formula  space group  functional  result  measured
silicon carbide (SiC)  P3m1  HSE06  high-frequency relative permittivity 6.42; refractive index 2.53; Δn 0.035; reflectivity below the band gap 0.188; electronic part of the polarisability (α_el) 3.18 Å³ per formula unit  SiC (hexagonal, P63mc): refractive index = 2.68 (single crystal, at 495.9 nm, 298 K); SiC (moissanite, P63mc): size of the birefringence = 0.043 (synthetic); SiC (α): electronic permittivity = 6.7 (from n squared)
Sr3MgIrO6  R-3c  HSE06  high-frequency relative permittivity 4.21; refractive index 2.05; Δn 0.127; reflectivity below the band gap 0.119; electronic part of the polarisability (α_el) 18.4 Å³ per formula unit  -
BiAgSrS3  P2_1/m  r2SCAN and r2SCAN+rVV10  high-frequency relative permittivity 7.45; ionic dielectric constant ε_ion 30.0; refractive index 2.73; Δn 0.365; reflectivity below the band gap 0.215; electronic part of the polarisability (α_el) 23.8 Å³ per formula unit  -
AlSiTe3  P-31m  HSE06  high-frequency relative permittivity 9.16; refractive index 3.03; Δn 0.784; reflectivity below the band gap 0.253; electronic part of the polarisability (α_el) 25.5 Å³ per formula unit  -
TiAg2TeO6  R3  r²SCAN  high-frequency relative permittivity 5.12; ionic dielectric constant ε_ion 9.02; refractive index 2.26; Δn 0.131; reflectivity below the band gap 0.150; electronic part of the polarisability (α_el) 18.2 Å³ per formula unit  -
cesium triiodide (CsI3)  Pnma  HSE06  high-frequency relative permittivity 4.18; refractive index 2.05; Δn 0.530; reflectivity below the band gap 0.118; electronic part of the polarisability (α_el) 22.8 Å³ per formula unit  -
NaYSiO4  Pnma  r²SCAN  high-frequency relative permittivity 2.87; ionic dielectric constant ε_ion 4.91; refractive index 1.70; Δn 0.046; reflectivity below the band gap 0.067; electronic part of the polarisability (α_el) 8.41 Å³ per formula unit  NaYSiO4 (phase not stated): refractive index = 1.832 (at 589 nm, middle principal value)
BaCeO3  Imma  HSE06  high-frequency relative permittivity 4.42; refractive index 2.10; Δn 0.026; reflectivity below the band gap 0.126; electronic part of the polarisability (α_el) 10.9 Å³ per formula unit  -
2H-molybdenum diselenide  -  r2SCAN and r2SCAN+rVV10  high-frequency relative permittivity 12.8; ionic dielectric constant ε_ion 0.29; refractive index 3.58; Δn 1.456; reflectivity below the band gap 0.317; electronic part of the polarisability (α_el) 11.9 Å³ per formula unit  electronic permittivity = 17.1 (2H, in the basal plane, infrared reflectivity), refractive index = 4.8 (2H, at 630 nm, Kramers-Kronig reflectivity), size of the birefringence = 1.44 (layered, uniaxial, at 1550 nm, optically negative, spectroscopic ellipsometry)
potassium hexahydroxoplumbate(IV) (K2Pb(OH)6)  R-3  HSE06  high-frequency relative permittivity 2.78; refractive index 1.67; Δn 0.040; reflectivity below the band gap 0.063; electronic part of the polarisability (α_el) 14.5 Å³ per formula unit  -
calcium pyrotantalate (Ca2Ta2O7)  Fd-3m  r²SCAN  high-frequency relative permittivity 4.48; ionic dielectric constant ε_ion 57.1; refractive index 2.12; Δn 0.000; reflectivity below the band gap 0.129; electronic part of the polarisability (α_el) 18.2 Å³ per formula unit  -
Y3Fe2Ga3O12  Ia-3d  HSE06  high-frequency relative permittivity 4.00; refractive index 2.00; Δn 0.000; reflectivity below the band gap 0.111; electronic part of the polarisability (α_el) 28.1 Å³ per formula unit  -
ZrBaGe3O9  P-6c2  HSE06  high-frequency relative permittivity 2.97; refractive index 1.72; Δn 0.022; reflectivity below the band gap 0.071; electronic part of the polarisability (α_el) 20.8 Å³ per formula unit  -
CaSi7N10  Pc  r²SCAN  high-frequency relative permittivity 3.87; ionic dielectric constant ε_ion 9.28; refractive index 1.97; Δn 0.020; reflectivity below the band gap 0.106; electronic part of the polarisability (α_el) 24.9 Å³ per formula unit  -
strontium niobium oxynitride (SrNbO2N)  Ima2  HSE06  high-frequency relative permittivity 7.11; refractive index 2.67; Δn 0.818; reflectivity below the band gap 0.207; electronic part of the polarisability (α_el) 10.6 Å³ per formula unit  -
Pt2PdCoO6  Cmmm  r2SCAN+U and HSE06  high-frequency relative permittivity 7.22; ionic dielectric constant ε_ion 3.58; refractive index 2.69; Δn 0.177; reflectivity below the band gap 0.209; electronic part of the polarisability (α_el) 17.9 Å³ per formula unit  -